Simulation summary

SrAg2Zn in R3m, no. 160 | DFT (PBEsol) | theoretical band gap 0.00 eV
Ge2Si in P-3m1 | PBEsol+SOC | theoretical band gap 0.24 eV
MgZnGe2O6 in R3, no. 146 | HSE06@PBE | theoretical band gap 4.87 eV
boron subphosphide (B6P) in R-3m, no. 166 | HSEsol | theoretical band gap 3.22 eV [lab value: band gap = 3.35 eV]
SrZn2Pd3 in P6/mmm | DFT (r2SCAN) | theoretical band gap 0.00 eV
lautite (CuAsS) | hybrid DFT (HSE06) (remark: doubtful) | theoretical band gap 0.60 eV
InAl4P3N2 in R3m, no. 160 | SCAN | theoretical band gap 0.00 eV
ScHAt2 in P6_3/mmc, no. 194, fixed YHAt2 cell | TASK | theoretical band gap 2.52 eV
Zr2S in P-3m1 | hybrid DFT (HSE06) | theoretical band gap 0.00 eV
Ag2Hg2P2Se5S3 in P1, no. 1 | r²SCAN+SOC | theoretical band gap 1.38 eV
hR24-tungsten triboride | LAK | theoretical band gap 0.00 eV
In4AsPBi2 in I-4, no. 82, (001)-plane biaxial strain: -0.75% | sX-LDA | theoretical band gap 0.00 eV
HfZrBr8 in P2, no. 3 | HSE06+D3 | theoretical band gap 4.06 eV
CsBeP in P6_3/mmc, no. 194 | DFT-LDA | theoretical band gap 0.26 eV
CdAgCu in I4mm, no. 107 | HISS+SOC | theoretical band gap 0.00 eV
TiRh3In2 in P4/mmm | HSE12s | theoretical band gap 0.00 eV
Lu2Sn2O7 in Fd-3m | hybrid DFT (HSE06) | theoretical band gap 4.42 eV
CaGe3S4 in Pm, -1.2% biaxial strain in the (010) plane | evGW0@r²SCAN | theoretical band gap 0.97 eV
chalcopyrite CdSiSb2 | LC-ωPBE | theoretical band gap 5.08 eV
BaSr3O4 in Pm-3m | HISS | theoretical band gap 4.57 eV
GaAl3PAs3 in Amm2, no. 38, (001)-plane biaxial strain: +1.5% | GLLB-SC | theoretical band gap 1.83 eV
TiSi3C4 in Amm2, no. 38 | M08-SO | theoretical band gap 4.85 eV
Sr2AuP in R3m, no. 160, fixed Ba2AuP cell | GW (G₀W₀@r²SCAN) | theoretical band gap 1.56 eV
HfTiW in Imma, no. 74 | HISS | theoretical band gap 0.00 eV